{"compound": "rock-salt AgBr", "space_group": "Fm-3m", "system": "under an applied pressure of 1 GPa", "method": "GFN1-xTB (tight binding)", "calculated band gap Eg [eV]": 1.79, "experiment": "AgBr (Fm-3m): band gap 2.69 eV (an indirect gap, at 4.2 K, by optical absorption, on a pure crystal)"}
{"compound": "monoclinic NiP2", "method": "MACE-MPA-0+D3(BJ) (machine-learned potential)", "lowest optical-branch frequency at the BZ center (negative for an imaginary mode) [cm⁻¹]": 166.1}
{"compound": "hafnium zirconium nitride (Hf2Zr5N7)", "space_group": "C2/m", "method": "PET-OMat-S (machine-learned potential)", "VRH shear modulus G [GPa]": 130.7, "aggregate Young's modulus Y (VRH) [GPa]": 331.9, "Hill-averaged Poisson ratio": 0.269, "vL (polycrystal) [km/s]": 6.782, "polycrystalline transverse sound velocity [km/s]": 3.810, "θD from elastic constants [K]": 551.3}
{"compound": "In2GaP2As", "space_group": "Imm2", "method": "PBE+D4", "remark": "doubtful: it includes the strain energy of another functional's geometry", "formation energy per atom [eV per atom]": -0.21}
{"compound": "lithium tin oxide (Li2SnO2)", "space_group": "P-3m1", "method": "CHGNet 0.3.0 (machine-learned potential)", "mean atomic volume [A^3/atom]": 11.5}
{"compound": "rutile HfO2", "space_group": "P42/mnm", "system": "+3% uniaxial deformation along [110]", "method": "DFT-PBEsol", "electron effective mass [m0]": 0.70}
{"compound": "layered LiCoO2", "space_group": "R-3m", "system": "+2% biaxial strain in the (0001) plane", "method": "MACE-MPA-0 (machine-learned potential)", "mean atomic volume [A^3/atom]": 8.7, "experiment": "unstrained LiCoO2 (R-3m): volume 8.04 Å³/atom (298 K, diffraction)"}
{"compound": "lead mercury telluride (PbHgTe2)", "space_group": "R3m", "method": "PBE+D3(BJ)", "mean atomic volume [A^3/atom]": 37.6}
{"compound": "GaInAsSb", "space_group": "Pmm2", "system": "+6.75% shear, axes [100] and [010]", "method": "DFT-PBE", "⟨dNN⟩ [Å]": 2.626, "d_min(Ga–first shell) [Å]": 2.572, "distance from Ga to its farthest first-shell neighbor [Å]": 2.678}
{"compound": "ordered Hf0.25Zr0.75O2", "space_group": "P-4m2", "system": "+4.5% shear, axes [001] and [110]", "method": "PBE0@PBE", "calculated smallest valence-to-conduction band gap at the same k-point [eV]": 6.915}
{"compound": "tantalum tungsten arsenide (TaWAs2)", "space_group": "Pmm2", "system": "-2.4% equibiaxial strain in (100)", "method": "DFT-PBEsol", "mean atomic volume [A^3/atom]": 16.0}
{"compound": "Cd4HgSe2Te3", "space_group": "Imm2", "system": "+1% biaxial strain in the (100) plane, other dimensions held", "method": "DFT (r2SCAN)", "strain energy Es [meV per atom]": 1.942, "⟨σ∥⟩ (tension positive) [GPa]": 0.957}
{"compound": "B2 TiRu", "space_group": "Pm-3m", "system": "-2.4% equibiaxial strain in (001)", "method": "DFT-PBEsol", "mean density of states in a window of roughly ±0.2 eV centred on EF [states/eV per atom]": 0.262, "average vF [10⁵ m/s]": 7.110}
{"compound": "PbGe4STe4", "space_group": "R3m", "method": "DFT (r2SCAN)", "calculated smallest valence-to-conduction band gap at the same k-point [eV]": 1.019}
{"compound": "marcasite-type RuSb2", "space_group": "Pnnm", "method": "DFT-PBE", "mean atomic volume [A^3/atom]": 21.9, "experiment": "volume 21.05 Å³/atom (diffraction)"}
{"compound": "TiCo6Ge6", "space_group": "P6/mmm", "system": "-3.6% biaxial strain in the (11-20) plane", "method": "CHGNet 0.3.0 (machine-learned potential)", "strain energy Es [meV per atom]": 21.21, "⟨σ∥⟩ (tension positive) [GPa]": -8.389}
{"compound": "C14 Laves phase TaCo2", "system": "non-spin-polarized", "method": "RPBE", "calculated band gap Eg [eV]": 0.00}
{"compound": "WMoS2Se2", "space_group": "P3m1", "system": "-2.4% equibiaxial strain in (0001)", "method": "PBE+D3(BJ)", "unit-cell edge length a [Å]": 3.137, "lattice constant c [Å]": 12.56, "ρ [g cm⁻³]": 7.787, "⟨dNN⟩ [Å]": 2.433, "d_min(S–first shell) [Å]": 2.389, "distance from S to its farthest first-shell neighbor [Å]": 2.397}
{"compound": "Ba3PbTa2O9", "space_group": "P-3m1", "method": "DFT (r2SCAN)", "mh* (harmonic average over directions) [m0]": 0.545}
{"compound": "intermetallic Hf2AuAl3", "space_group": "R-3m", "system": "+2.4% equibiaxial strain in (11-20)", "method": "vdW-DF-cx", "mean atomic volume [A^3/atom]": 17.9}
{"compound": "hafnium zirconium nitride (HfZrN)", "space_group": "Cmmm", "method": "DFT (r2SCAN)", "remark": "doubtful: it includes the strain energy of another functional's geometry", "formation energy per atom [eV per atom]": -1.41}
{"compound": "2H-ZnSe", "system": "-0.75% equibiaxial strain in (0001)", "method": "DFT-PBEsol", "remark": "without LO-TO splitting", "maximum zone-center phonon frequency (no LO-TO splitting) [cm⁻¹]": 215, "experiment": "unstrained ZnSe (zinc blende, F-43m): highest zone-centre phonon 205 cm⁻¹ (powder, 300 K, Raman scattering)"}
{"compound": "ordered AlAs0.5Sb0.5", "space_group": "Cm", "system": "+1.6% biaxial strain parallel to (100), zero out-of-plane strain", "method": "DFT-PBEsol", "⟨dNN⟩ [Å]": 2.550, "d_min(Sb–first shell) [Å]": 2.631, "distance from Sb to its farthest first-shell neighbor [Å]": 2.698}
{"compound": "tantalum tungsten carbide (Ta3WC4)", "space_group": "R-3m", "method": "DFT (r2SCAN)", "mean density of states in a window of roughly ±0.2 eV centred on EF [states/eV per atom]": 0.323}